First-principles data

Ga3ScO6 (#146) / MACE-MPA-0 (machine-learned potential) / shear modulus (Hill average): 74.69 GPa / Young's modulus (Hill average): 197.0 GPa / elastic constant C11: 317.4 GPa / elastic constant C12: 155.6 GPa / elastic constant C13: 108.8 GPa / elastic constant C33: 265.7 GPa
V3Mn (Cmmm) / PET-OMat-S (machine-learned potential) / shear modulus (Hill average): 54.76 GPa / Young's modulus (Hill average): 150.0 GPa / Poisson's ratio (Hill average): 0.369 / longitudinal speed of sound in a polycrystal: 6.232 km/s / transverse speed of sound in a polycrystal: 2.835 km/s / elastic Debye temperature: 408.3 K
Ga5PAs2Sb2 (#160) / PET-OMAD-S (machine-learned potential) / shear modulus (Hill average): 33.01 GPa / Young's modulus (Hill average): 83.30 GPa / elastic constant C11: 106.0 GPa / elastic constant C12: 34.53 GPa / elastic constant C13: 31.12 GPa / elastic constant C33: 119.3 GPa
Li2Y (#227), same cell size and shape as Li2Ca / MACE-MPA-0 (machine-learned potential) / shear modulus (Hill average): 5.76 GPa / Young's modulus (Hill average): 14.84 GPa / elastic constant C11: 16.00 GPa / elastic constant C12: 9.57 GPa / elastic constant C44: 8.51 GPa / Poisson's ratio (Hill average): 0.289
barium aluminum tantalate (Ba2AlTaO6) (#123) / SevenNet-l3i5 (machine-learned potential) / shear modulus (Hill average): 97.31 GPa / Young's modulus (Hill average): 240.0 GPa / elastic constant C11: 291.1 GPa / elastic constant C12: 99.81 GPa / elastic constant C13: 98.66 GPa / elastic constant C33: 195.8 GPa
CrMoO6 (#123) / SevenNet-0 (machine-learned potential) / shear modulus (Hill average): 79.18 GPa / Young's modulus (Hill average): 202.1 GPa / elastic constant C11: 384.3 GPa / elastic constant C12: 34.50 GPa / elastic constant C13: 39.10 GPa / elastic constant C33: 358.3 GPa
RuAl2 (I4/mmm) / r²SCAN+rVV10 / shear modulus (Hill average): 139.5 GPa / Young's modulus (Hill average): 335.2 GPa / elastic constant C11: 330.9 GPa / elastic constant C12: 118.6 GPa / elastic constant C13: 120.5 GPa / elastic constant C33: 306.3 GPa
Co5Al2Cu (P3m1) / EAM (force field) / shear modulus (Hill average): 36.66 GPa / Young's modulus (Hill average): 98.25 GPa / elastic constant C11: 160.2 GPa / elastic constant C12: 93.26 GPa / elastic constant C13: 60.84 GPa / elastic constant C33: 173.5 GPa
AlSi2NbO8 (#119) / MACE-MPA-0+D3(BJ) (machine-learned potential) / shear modulus (Hill average): 33.07 GPa / Young's modulus (Hill average): 94.89 GPa / elastic constant C11: 308.1 GPa / elastic constant C12: 243.8 GPa / elastic constant C13: 166.3 GPa / elastic constant C33: 415.8 GPa
Sc2AlN3 (#123) / DFT-r2SCAN / shear modulus (Hill average): 174.9 GPa / Young's modulus (Hill average): 415.6 GPa / elastic constant C11: 466.8 GPa / elastic constant C12: 62.01 GPa / elastic constant C13: 131.3 GPa
silicon (Si) / rVV10 / shear modulus (Hill average): 62.67 GPa / Young's modulus (Hill average): 151.6 GPa / elastic constant C11: 150.9 GPa / elastic constant C12: 55.03 GPa / elastic constant C44: 75.00 GPa [expt.: shear modulus = 66.7 GPa (298 K, Voigt-Reuss-Hill average), Young's modulus = 160 GPa (298 K), C11 = 165.7 GPa (single crystal, 298 K, adiabatic), C12 = 63.9 GPa (cubic, single crystal, 298 K), C44 = 79.6 GPa (cubic, single crystal, 298 K)]
NbOTe (#65) / SevenNet-0 (machine-learned potential) / shear modulus (Hill average): 21.13 GPa / Young's modulus (Hill average): 58.03 GPa
GeSi7 (#38) / DFT-PBEsol / shear modulus (Hill average): 60.56 GPa / Young's modulus (Hill average): 148.6 GPa / Poisson's ratio (Hill average): 0.227 / Vickers hardness (empirical estimate): 9.145 GPa / longitudinal speed of sound in a polycrystal: 7.902 km/s
Ru4Ni4Ge3Si5 (#6) / MACE-MPA-0 (machine-learned potential) / shear modulus (Hill average): 81.38 GPa / Young's modulus (Hill average): 209.9 GPa
Mg2Cd2S3Se (#65) / PET-OMAD-S (machine-learned potential) / shear modulus (Hill average): 40.17 GPa / Young's modulus (Hill average): 102.0 GPa / Poisson's ratio (Hill average): 0.269 / longitudinal speed of sound in a polycrystal: 5.142 km/s / transverse speed of sound in a polycrystal: 2.890 km/s / elastic Debye temperature: 356.6 K
TiTaAl2 (#139) / PET-OMat-S (machine-learned potential) / shear modulus (Hill average): 71.11 GPa / Young's modulus (Hill average): 181.8 GPa / elastic constant C11: 180.0 GPa / elastic constant C12: 129.9 GPa / elastic constant C13: 103.9 GPa / elastic constant C33: 196.0 GPa
zirconium monocarbide (ZrC) (#225), same cell size and shape as ZrN / SevenNet-0 (machine-learned potential) / shear modulus (Hill average): 171.9 GPa / Young's modulus (Hill average): 438.5 GPa / elastic constant C11: 702.1 GPa / elastic constant C12: 137.7 GPa / elastic constant C44: 121.9 GPa / Poisson's ratio (Hill average): 0.276 [expt.: unstrained ZrC (Fm-3m): shear modulus = 166 GPa (polycrystal, 298 K), Young's modulus = 388 GPa (polycrystal, 298 K), C11 = 472 GPa (single crystal, 298 K, carbon-deficient, ZrC0.89 to ZrC0.94); unstrained ZrC (cubic, Fm-3m): C12 = 98.7 GPa (single crystal, 298 K), Poisson's ratio = 0.19; unstrained ZrC (rock salt, Fm-3m): C44 = 159 GPa (single crystal)]
Li2NbBiO6 (R3) / PET-OMAD-S+D3(BJ) (machine-learned potential) / shear modulus (Hill average): 50.97 GPa / Young's modulus (Hill average): 125.7 GPa / elastic constant C11: 189.6 GPa / elastic constant C12: 79.52 GPa / elastic constant C13: 10.60 GPa / elastic constant C33: 147.9 GPa
TiRu3O8 (C2/m) / GFN1-xTB (tight binding) / shear modulus (Hill average): 59.51 GPa / Young's modulus (Hill average): 158.5 GPa / Poisson's ratio (Hill average): 0.332 / longitudinal speed of sound in a polycrystal: 6.027 km/s / transverse speed of sound in a polycrystal: 3.023 km/s / elastic Debye temperature: 465.8 K
PTO (PbTiO3) (#221), same cell size and shape as BaTiO3 / PET-MAD-S 1.6 (machine-learned potential) / shear modulus (Hill average): 83.27 GPa / Young's modulus (Hill average): 211.6 GPa / elastic constant C11: 246.0 GPa / elastic constant C12: 107.3 GPa / elastic constant C44: 94.08 GPa / Poisson's ratio (Hill average): 0.270 [expt.: unstrained PbTiO3 (P4mm): Young's modulus = 81 GPa (298 K); unstrained PbTiO3 (cubic paraelectric, Pm-3m): C11 = 234 GPa (783 K), C44 = 62 GPa (783 K); unstrained PbTiO3 (tetragonal perovskite, P4mm): Poisson's ratio = 0.2]
B2PN (#115) / PET-OMAD-S (machine-learned potential) / shear modulus (Hill average): 188.5 GPa / Young's modulus (Hill average): 440.9 GPa / elastic constant C11: 436.4 GPa / elastic constant C12: 58.93 GPa / elastic constant C13: 134.3 GPa / elastic constant C33: 491.4 GPa
InAlPSb (#156) / MACE-MPA-0 (machine-learned potential) / shear modulus (Hill average): 21.63 GPa / Young's modulus (Hill average): 57.81 GPa / elastic constant C11: 83.50 GPa / elastic constant C12: 46.96 GPa / elastic constant C13: 39.87 GPa / elastic constant C33: 111.6 GPa
CdZn2Se3 (#156) / DFT (LDA) / shear modulus (Hill average): 24.58 GPa / Young's modulus (Hill average): 65.48 GPa / elastic constant C11: 101.4 GPa / elastic constant C12: 46.23 GPa / elastic constant C13: 42.90 GPa
rock salt vanadium monocarbide / PET-OMat-S (machine-learned potential) / shear modulus (Hill average): 215.1 GPa / Young's modulus (Hill average): 511.7 GPa / elastic constant C11: 595.5 GPa / elastic constant C12: 114.0 GPa / elastic constant C44: 199.6 GPa / Poisson's ratio (Hill average): 0.189 [expt.: shear modulus = 159 GPa, Young's modulus = 465 GPa (polycrystal, 300 K, nanoindentation), Poisson's ratio = 0.22 (298 K)]